{"compound": "IrSnTe", "space_group": "P21/c", "system": "-4.5% biaxial strain in the (001) plane, other dimensions held", "method": "r²SCAN", "theoretical direct band gap [eV]": 0.790}
{"compound": "Sr4SnTe5", "space_group": "No. 139", "method": "HSE", "theoretical bandgap [eV]": 1.22}
{"compound": "LiSr2AgO4", "space_group": "No. 123", "method": "GGA-PBEsol", "wavenumber of the lowest-lying optical phonon at the Brillouin zone centre (negative if imaginary) [cm-1]": 98.65}
{"compound": "tetragonal PbTiO3", "space_group": "P4mm", "system": "+4.5% biaxial strain in the (110) plane", "expt.": "unstrained PbTiO3 (P4mm): volume = 12.66 Å³/atom (90 K, diffraction)", "method": "SCAN+rVV10", "volume per atom [Å^3/atom]": 13.5}